| Crystal | Space group | System | Theory | Remark | Result | observed |
|---|---|---|---|---|---|---|
| Rb2PtS2 | Immm | - | DFT (PBE) | - | unit-cell parameter a 3.686 Å; lattice parameter b 7.372 Å; unit-cell edge length c 10.02 Å | a = 3.64, b = 7.33, c = 9.87 Å (diffraction, on the paper's own axes) |
| Be2ZnCdSe3Te | Pmm2 | - | PBE+D3(BJ) | doubtful: it includes the strain energy of another functional's geometry | mixing enthalpy with respect to Pmm2 Be2Cd2Se3Te and Pmm2 Be2Zn2Se3Te 8.000 meV per atom | - |
| orthorhombic AsPTa2(010) surface | Imm2, orthorhombic | 6.8 Å thin film | DFT (PBE) | - | surface energy 2.42 J/m^2 | - |
| Ga2Al2N3P | P3m1 | S substituting for P, 1 in 4 | DFT (PBE) | doubtful: it includes the strain energy of another functional's geometry | substitution energy -0.19 eV | - |
| rock-salt ScN | Fm-3m | (001) surface, 20.3 Å film | DFT-LDA | - | WF 3.87 eV | - |
| tetragonal O4TiZn2 | P4_322, tetragonal | point defect H_i⁰, 28 atoms per supercell | DFT (PBEsol) | - | calculated largest gap near E_F 2.306 eV; calculated E_gap (HOMO-LUMO) 0.000 eV | undoped O4TiZn2 (cubic inverse spinel, Fd-3m): optical gap = 3.56 eV (direct Tauc plot, phase assigned within multiphase powder, diffuse reflectance Tauc plot) |
| L10 NiCu | P4/mmm | (110) surface, 3.5 Å film | DFT (PBE) | - | WF 4.91 eV | - |
| triclinic CGeSi3 | P1, triclinic | - | DFT (r2SCAN) | - | DOS near E_F (about ±0.4 eV) 0.045 states/eV per atom | - |